DFT results

AgHS (Aem2, no. 39), +1.5% (100) biaxial strain
functional: r2SCAN+D3(BJ)
remark: without LO-TO splitting
highest optical phonon frequency at Γ: 2435 cm-1

BaBO₃ (P1, no. 1), under an applied pressure of 1.5 GPa
functional: HISS
calculated E_gap: 6.08 eV

SrZrSO₆ (P312, no. 149), [112̄0], [0001] shear strain component = +1.2%
functional: DFT-PBEsol
remark: without LO-TO splitting
highest optical phonon frequency at Γ: 738 cm-1

Pb₆SnTe₇ (R3̄m, no. 166)
functional: DFT-PBEsol
bulk modulus B: 45 GPa

As₂Se₃ (P3̄m1, no. 164), under an applied pressure of 4 GPa
functional: rev-vdW-DF2
average volume per atom: 21.8 Å^3/atom
observed: As2Se3 (P21/c) at ambient pressure: volume 25.62 Å³/atom (diffraction)

Al₂Cu (C2/m, no. 12)
functional: DFT-PBEsol
room-temperature resistivity: 6.2 micro-ohm cm
observed: Al2Cu (I4/mcm): resistivity 6 μΩ cm

InAl₃NAs₃ (P3m1, no. 156)
functional: LC-ωPBE
calculated minimum direct band gap: 3.850 eV

Cu₂Ga₂Se₃S (C2, no. 5)
functional: DFT-PBEsol
calculated E_gap: 0.30 eV
observed: CuGaS0.5Se1.5 (alloy, I-42d): optical gap 1.67 eV (absorption)

MgFeF₆ (R3̄, no. 148), +2.4% (0001) biaxial strain
functional: DFT (r2SCAN)
smallest first-neighbour distance of magnesium: 1.985 angstrom
d_max from Mg to its first coordination shell: 1.985 angstrom

CrNb (Pm3̄m, no. 221), lattice parameters set to TiNb values
functional: DFT (r2SCAN)
density of states within about 0.2 eV of the Fermi energy: 1.137 states/eV per atom
mean carrier speed at the Fermi energy: 3.944 10⁵ m/s
near-EF spin polarization: -78.96 %
maximum site-projected spin moment: 1.968 Bohr magnetons

Ba₂Au₃Pb (Pmm2, no. 25)
functional: DFT (r2SCAN)
remark: without LO-TO splitting
highest optical phonon frequency at Γ: 123 cm-1

Fr₂WOCl₅ (I4mm, no. 107), +2% (001) biaxial strain
functional: SG4
E_strain: 0.899 meV atom⁻¹
mean in-plane stress (negative in compression): 0.229 GPa

MgRhCuSn (F4̄3m, no. 216)
functional: hybrid DFT (HSE06)
lowest zone-center optical phonon frequency (negative if imaginary): 102.5 cm-1

LuMnNO (P4/mmm, no. 123)
functional: DFT (r2SCAN)
remark: not the ground state; without LO-TO splitting
highest optical phonon frequency at Γ: 509 cm-1

Li₂CaSe₂ (P3̄m1, no. 164)
functional: DFT-PBEsol
remark: without LO-TO splitting
highest optical phonon frequency at Γ: 356 cm-1

Mg₃AuCu₂ (P3̄m1, no. 164)
functional: PET-OMat-S (machine-learned potential)
lowest zone-center optical phonon frequency (negative if imaginary): 69.99 cm-1

Au4Al (I4/m)
functional: DFT (LDA)
average volume per atom: 16.2 Å^3/atom
observed: Au4Al (P213): volume 16.59 Å³/atom (diffraction)

Ca₄PbTe₅ (I4/mmm, no. 139)
functional: hybrid DFT (HSE06)
calculated minimum direct band gap: 1.731 eV

Ge₂PtS₂Te (P3m1, no. 156)
functional: PET-OMAD-S (machine-learned potential)
formation energy: -0.15 eV/atom

Ti₄N₂PSe (P6̄m2, no. 187)
functional: TPSS
remark: doubtful: it includes the strain energy of another functional's geometry
formation energy: -1.49 eV/atom

HfWNb₂C₄ (Pmmm, no. 47)
functional: PET-OMat-S (machine-learned potential)
formation energy: -0.48 eV/atom

LiAlSe₂ (P3̄m1, no. 164)
functional: DFT-PBEsol
average volume per atom: 18.4 Å^3/atom

InGa₂PBi₂ (P3m1, no. 156)
functional: DFT (r2SCAN)
average volume per atom: 29.9 Å^3/atom

NiCd₂Zn₃O₆ (R3, no. 146)
functional: DFT-PBEsol
density of states within about 0.4 eV of the Fermi energy: 0.169 states/eV per atom
near-EF spin polarization: -85.77 %
maximum site-projected spin moment: 1.504 Bohr magnetons